Computed values

Within DFT-LDA, ZnMgSi2As4 [No. 82] is found to have a formation energy of -0.20 eV/atom.
Within HSE06 hybrid DFT, ScAgAu [I4mm] is found to have an average DOS within approximately ±0.2 eV of the Fermi level of 0.286 states/eV per atom, a ⟨vF⟩ of 6.741 10⁵ m/s, a VRH shear modulus G of 48.28 GPa, a VRH Young's modulus of 126.2 GPa, a second-order elastic constant C11 of 138.9 GPa and a second-order elastic constant C12 of 105.2 GPa.
YLuPAsO8 [I-4m2] was studied in PET-OMAD-S (machine-learned potential), where its lowest zone-centre optic mode frequency (negative when imaginary) equals 100.0 cm-1.
Within SevenNet-l3i5 (machine-learned potential), Ga2PbS2Se2 [No. 66] is found to have a formation energy of -0.62 eV/atom.
Within r2SCAN meta-GGA, ordered GeSe1.5S0.5 [No. 42] is found to have a volume per atom of 22.8 Å^3/atom.
Within GGA-PBEsol, TiHfSi2O8 [No. 119] is found to have a volume per atom of 10.2 Å^3/atom.
Zn4AuCuLa2Ge2 [No. 38] was studied in PET-MAD-S 1.6 (machine-learned potential), where its volume per atom equals 19.4 Å^3/atom.
AuLaSrSTe2 [No. 63] ((001) biaxial strain, ε = -1.6%) was studied in r2SCAN meta-GGA, where its theoretical direct gap Eg,dir equals 1.134 eV.
Mo2S2SeTe [No. 8] was studied in LDA (VWN) (remark: doubtful), where its electron effective mass m* equals 0.62 mₑ.
BiGaO3 [R3c] was studied in rSCAN, where its theoretical energy band gap equals 3.58 eV.
Within r²SCAN+SOC, MgRbAsBr6 [No. 149] is found to have a formation energy of -1.34 eV/atom.
Within HSE06 hybrid DFT, Mg4PAsI2 [No. 10] is found to have a harmonic mean of the directional hole effective masses of 0.339 mₑ, a VRH shear modulus G of 22.46 GPa, a VRH Young's modulus of 57.75 GPa, a highest zone-center phonon frequency of the computed cell of 318.4 cm-1, a Poisson's ratio from the Hill-averaged bulk and shear moduli of 0.286 and a longitudinal wave velocity of the polycrystalline aggregate of 4.375 km s⁻¹.
Within SCAN, CuW2 [No. 69] (remark: doubtful: it includes the strain energy of another functional's geometry) is found to have a formation energy of 0.28 eV/atom.
Within r2SCAN meta-GGA, ZnN6 [No. 5] (remark: without LO-TO splitting) is found to have a maximum zone-center phonon frequency (no LO-TO splitting) of 2233 cm-1.
GaPt2Ti [No. 194] was studied in HSE06 hybrid DFT, where its formation energy equals -0.98 eV/atom.
Within DFT-LDA, MoW2Nb [No. 216] (remark: without LO-TO splitting) is found to have a maximum zone-center phonon frequency (no LO-TO splitting) of 254 cm-1.
MgNb2Ni3 [P4/mmm] (on the lattice of MgNb2Ir3) was studied in HSE06 hybrid DFT, where its theoretical energy band gap equals 0.00 eV.
Pd2Cl5F3 [Cm] (-3.6% biaxial strain in the (001) plane) was studied in r2SCAN meta-GGA (remark: without LO-TO splitting), where its maximum zone-center phonon frequency (no LO-TO splitting) equals 628 cm-1.
SnNbS2Se2 [No. 187] was studied in rVV10 (remark: without LO-TO splitting), where its maximum zone-center phonon frequency (no LO-TO splitting) equals 346 cm-1.
WV3Si2 [No. 42] was studied in PET-OMAD-S (machine-learned potential) (remark: without LO-TO splitting), where its maximum zone-center phonon frequency (no LO-TO splitting) equals 521 cm-1.
Within GGA-PBEsol, Al4PbSb4S [No. 160] is found to have a formation energy of -0.15 eV/atom.
Within r2SCAN meta-GGA, Zn3Mg2S4Se [No. 160] is found to have a harmonic mean of the directional hole effective masses of 0.458 mₑ.
ZrTiSe2Te2 [P3m1] (+1% uniaxial strain along [11-20]) was studied in rVV10, where its average DOS within approximately ±0.2 eV of the Fermi level equals 0.366 states/eV per atom, its E_strained − E_unstrained equals 0.544 meV atom⁻¹ and its axial stress under uniaxial loading (tensile positive) equals 0.662 GPa.
Within rVV10, Sn3TiSSe7 [No. 156] is found to have a second-order elastic constant C44 of 8.95 GPa and a Poisson's ratio from the Hill-averaged bulk and shear moduli of 0.281.
Within PET-MAD-S 1.6 (machine-learned potential), Ca2BaPAs [No. 99] is found to have a lowest zone-centre optic mode frequency (negative when imaginary) of 38.83 cm-1.
Experiment gives unstrained Si (Fd-3m) a volume of 20.02 Å³/atom (298 K, diffraction). lonsdaleite elemental silicon ((0001) biaxial strain, ε = -0.75%) was studied in rMS-RPBEl, where its volume per atom equals 20.1 Å^3/atom.
ordered Hg0.5Zn0.5Te [No. 115] was studied in HSE06 hybrid DFT, where its formation energy equals -0.44 eV/atom.
V3NbNi4 [No. 139] was studied in r2SCAN meta-GGA, where its volume per atom equals 12.2 Å^3/atom.
Within r2SCAN meta-GGA, ZnK2RbCsSb2 [No. 160] is found to have an electron effective mass m* of 0.27 mₑ.
Within vdW-DF-cx, ZnPbS2 [No. 31] is found to have a harmonic mean of the directional hole effective masses of 0.347 mₑ.
Within optB88-vdW, CdAt2 [No. 166] is found to have a volume per atom of 40.9 Å^3/atom.
Within DFT-LDA, GaPdRuTi [No. 119] is found to have a volume per atom of 13.8 Å^3/atom.